According to HSE06+D3, Y2Cd2(OH)6Cl3F (P21/m, No. 11) has a volume of 12.5 Å3/atom.
According to r2SCAN, BaCaZr2O6 (Pmn21, No. 31) has a volume of 13.9 Å3/atom.
According to r2SCAN+rVV10, AgHf2Te4 (Pm, No. 6) has a volume of 30.0 Å3/atom.
At the r2SCAN level, Mg4CdTe5 (I-4, No. 82) shows a volume of 34.0 Å3/atom.
At the PBEsol level, Hf2Zr2Hg2C3 (P-3m1, No. 164) shows a volume of 15.5 Å3/atom.
At the r2SCAN+rVV10 level, Y10O9(O2)6 (C2/m, No. 12) shows a volume of 12.8 Å3/atom.
At the r2SCAN+rVV10 level, Li2MgBr4 (Fmmm, No. 69) shows a volume of 22.9 Å3/atom.
At the r2SCAN level, Hf8Si8PS7 (P4mm) shows a volume of 16.6 Å3/atom.
At the HSE06 level, Mg2Si2AsP3 (C2, No. 5) shows a volume of 21.4 Å3/atom.
At the HSE06 level, Mg3TeO6 (Ia-3) shows a volume of 10.8 Å3/atom.
According to r2SCAN, BaAg2GeS4 (I-42m, No. 121) has a volume of 23.7 Å3/atom. Experiment gives BaAg2GeS4 (I-42m) a volume of 23.36 Å³/atom (diffraction).
At the r2SCAN+rVV10 level, Ba7Nb6O21 (R-3m) shows a volume of 14.1 Å3/atom.
According to r2SCAN+rVV10, CsZn5GaS7 (Pmn21, No. 31) has a volume of 21.7 Å3/atom.
According to r2SCAN, Sc2PtGe (P21/m, No. 11) has a volume of 19.1 Å3/atom.
At the r2SCAN level, IrPdGa2 (Fm-3m, No. 225) shows a volume of 14.2 Å3/atom.
At the HSE06 level, La2MgO4 (P4/nmm) shows a volume of 14.2 Å3/atom.
According to r2SCAN+rVV10, Ba3Sn2(BO3)3Br (C2221) has a volume of 16.4 Å3/atom.
At the r2SCAN level, BeAl2SiAs4 (I-42m, No. 121) shows a volume of 20.9 Å3/atom.
According to HSE06+D3, Cs8PbSn3Te12 (P2/m) has a volume of 40.1 Å3/atom.
At the r2SCAN+U level, Ba4Mn4VO3(PO4)(P2O7)3 (P1, No. 1) shows a volume of 13.4 Å3/atom.
At the PBEsol level, BaYGaTaN3 (P21/m) shows a volume of 17.4 Å3/atom.
According to r2SCAN, Li2SiTeS2 (Cmc21) has a volume of 22.8 Å3/atom.
According to r2SCAN+rVV10, GeS2 (I-43m, No. 217) has a volume of 29.0 Å3/atom. In experiments on GeS2 (I-42d), the volume is 22.88 Å³/atom (diffraction).
At the r2SCAN level, AlHf3N5 (P-31m, No. 162) shows a volume of 15.8 Å3/atom.